Simulation summary

Formula; Space group; Functional; Average volume per atom [Å³ per atom]; measured
Mo6AlSi; Pm-3; r2SCAN; 14.8; -
C₁₈H₈BrClF₂O₃; P-1; r2SCAN+rVV10; 11.4; -
Fe5Si; Cmmm; r2SCAN; 11.6; -
Sr₂Au₅Ga₄; Fmmm; r2SCAN; 21.8; -
Rb₃K₃MnBr₈; R-3m; r2SCAN+U+rVV10; 38.2; -
C₂₁H₁₂; R3c; r2SCAN+rVV10; 8.8; volume 9.33 Å³/atom (277 K, diffraction)
Li₂Cr₃NbO₈; P6₃mc; r2SCAN+U; 10.1; -
YScAu; P-62m; r2SCAN; 23.9; -